In experiments on LiNbO3 (R-3), the volume is 11.26 Å³/atom (diffraction). When ilmenite-type lithium niobate is calculated with r²SCAN, the volume is 11.1 Å³/atom.